Calculated properties

Within r2SCAN meta-GGA, Li13Sb3Te2 in C2/m is found to have a high-frequency dielectric constant ε∞ (r2SCAN) of 6.91.
Within r2SCANh, Mg2P3Br in C2/c is found to have a net magnetization of 0.0 Bohr magnetons per atom.
Within DFT (PBE), Ag2TeO3 in P-3 is found to have a cell volume per atom of 16 Å3/atom. Experiment gives Ag2TeO3 (P21/c) a volume of 15.13 Å³/atom (diffraction).
Within HSE06 hybrid DFT, CsCdSbTe2S in Cmc21 is found to have a calculated smallest direct gap of 1.55 eV.
Within HSE06 hybrid DFT, HgZn2FeS4 in P-4m2 is found to have a calculated E_gap of 2.1 eV.
YbTa2O6 in P-31m was studied in r2SCAN meta-GGA, where its cell volume per atom equals 13 Å3/atom.
Within r2SCAN meta-GGA, LaPd3Au2 in P6/mmm is found to have a net magnetization of 0.0 Bohr magnetons per atom.
Sr2FeOsO6 in I4/m was studied in r2SCAN meta-GGA, where its calculated E_gap equals 0.7 eV.